At the PET-OMat-S (machine-learned potential) level, monoclinic Cu3In5 (#6) (ε_biax = -1% in the (001) plane) shows an average volume per atom of 20.6 Å³/atom. According to PET-OMat-S (machine-learned potential), orthorhombic NbSiC2 (#46) has an average volume per atom of 12.5 Å³/atom. At the r2SCAN meta-GGA level, tetragonal TaWO4 (#113) ([100] axis strained uniaxially by +1.5%) shows an average volume per atom of 11.6 Å³/atom. At the DFT (PBEsol) level, Ti2ZrNbGe2Si6 (C222) (+1.6% biaxial strain in the (010) plane) shows an average volume per atom of 15.4 Å³/atom. At the r2SCAN meta-GGA level, orthorhombic hafnium monosilicide (#65) shows an average volume per atom of 17.5 Å³/atom. In the lab, HfSi (Pnma) shows a volume of 16.97 Å³/atom (diffraction). According to PET-MAD-S 1.6+D3(BJ) (machine-learned potential), rhombohedral AgBiO2 (#166) (ε_biax = +1% in the (0001) plane) has an average volume per atom of 18.4 Å³/atom. According to DFT (PBEsol), orthorhombic CuGaCl4 (#65) (P = 2 GPa) has an average volume per atom of 19.3 Å³/atom. Experiment gives CuGaCl4 (P-42c) at ambient pressure a volume of 24.90 Å³/atom (288 K, diffraction). According to DFT (PBEsol), hexagonal gallium(III) phosphide (ε_biax = +2% in the (0001) plane) has an average volume per atom of 21.2 Å³/atom. When unstrained GaP (F-43m) is measured, the volume is 20.24 Å³/atom (diffraction). According to rSCAN, rhombohedral iron sesquisulfide (#167) has an average volume per atom of 13.7 Å³/atom. According to PET-MAD-S 1.6 (machine-learned potential), monoclinic Si6Ge3CSn2 (#8) has an average volume per atom of 21.0 Å³/atom. At the PET-MAD-S 1.6 (machine-learned potential) level, Ga2AlN2P (P3m1) (-1.5% biaxial strain in the (0001) plane) shows an average volume per atom of 13.4 Å³/atom. According to DFT (PBEsol), Co4GeSi3 (R3) has an average volume per atom of 10.9 Å³/atom.